Calculations on alpha-SnS (Pnma) ((010) plane strained biaxially by +2.4%) with DFT-PBEsol (remark: doubtful: it relaxed to a cell whose proportions differ from the given one's by over 8%) yield a strain energy Es of 4.680 meV per atom and a mean in-plane stress (negative in compression) of 1.241 GPa.
Calculations on intermetallic NiCuAl2 (R3m) with DFT-r2SCAN yield a ρ of 5.604 g/cm^3, an average nearest-neighbour interatomic distance of 2.473 Å, a unit-cell parameter a of 2.722 Å, a c-axis length of 24.42 Å and an average of the 12 shortest interatomic distances from the Cu site of 2.626 Å.
Calculations on the chromium boride CrB (Cmcm) with DFT-HSE06 yield an atomic volume of 8.0 Å^3/atom. Experiment gives CrB (Cmcm) a volume of 8.55 Å³/atom (diffraction).
Calculations on the lithium scandium niobium oxide LiSc2NbO6 (R3) with optB86b-vdW yield a conduction-band effective mass of 2.48 m₀.
With vdW-DF-cx, we obtain for CsBrI2 (R-3m) (remark: without LO-TO splitting) a highest optical phonon frequency at Γ of 146 cm^-1.
With GFN1-xTB (tight binding), we obtain for W3MoS2Se6 (Pmm2) (remark: doubtful: it relaxed to a cell whose proportions differ from the given one's by over 8%) an atomic volume of 18.5 Å^3/atom.
With r2SCAN+SOC, we obtain for Sc4Ti4Si3Ge (I4mm) a N(E) within ~0.4 eV of EF of 0.797 states/eV per atom and an E_mix (ref. ScTiSi and ScTiGe, both P4/nmm) of -0.113 meV per atom.
With DFT-PBEsol, we obtain for NiAuCu2 (R3m) a total magnetic moment per atom of 0.04 μB per atom.
Calculations on MgHg2Zn2S5 (R3m) with PET-MAD-S 1.6 (machine-learned potential) yield a lowest ω_opt(Γ) (< 0 if imaginary) of 20.04 cm^-1, a Tr(κL)/3 at 300 K of 1.736 W m⁻¹ K⁻¹, a κ_lat ⊥ c at 300 K of 2.349 W m⁻¹ K⁻¹, a c-axis lattice thermal conductivity at 300 K of 0.512 W m⁻¹ K⁻¹ and a directionally averaged lattice thermal conductivity at 300 K without isotope scattering of 1.787 W m⁻¹ K⁻¹.
With DFT-PBEsol, we obtain for intermetallic Zr3MoRu2 (P4/mmm) a N(E) within ~0.2 eV of EF of 0.699 states/eV per atom, an arithmetic mean of the Voigt and Reuss shear moduli of 73.82 GPa, a modulus of elasticity (Hill average) of 195.7 GPa, an elastic tensor component C11 of 305.8 GPa, an elastic tensor component C12 of 144.7 GPa and an elastic tensor component C13 of 114.3 GPa.
With MACE-MPA-0 (machine-learned potential), we obtain for TiPdAl (P63/mmc) an arithmetic mean of the Voigt and Reuss shear moduli of 46.50 GPa, a modulus of elasticity (Hill average) of 124.5 GPa, an elastic tensor component C11 of 250.2 GPa, an elastic tensor component C12 of 116.7 GPa, an elastic tensor component C13 of 83.43 GPa and an elastic tensor component C33 of 147.1 GPa.
Calculations on Ga5InBAs7 (R3m) ([0001] axis strained uniaxially by -1.5%) with DFT-r2SCAN yield a lowest ω_opt(Γ) (< 0 if imaginary) of 34.33 cm^-1.